IrCuB (Fdd2): theory against experiment

Volume: calculated: a learned potential, on a structure that the potential relaxed and DFT didn't, by a learned potential, on a structure that it relaxed and DFT didn't 11.61 Å³/atom | measured: 11.74 Å³/atom (diffraction)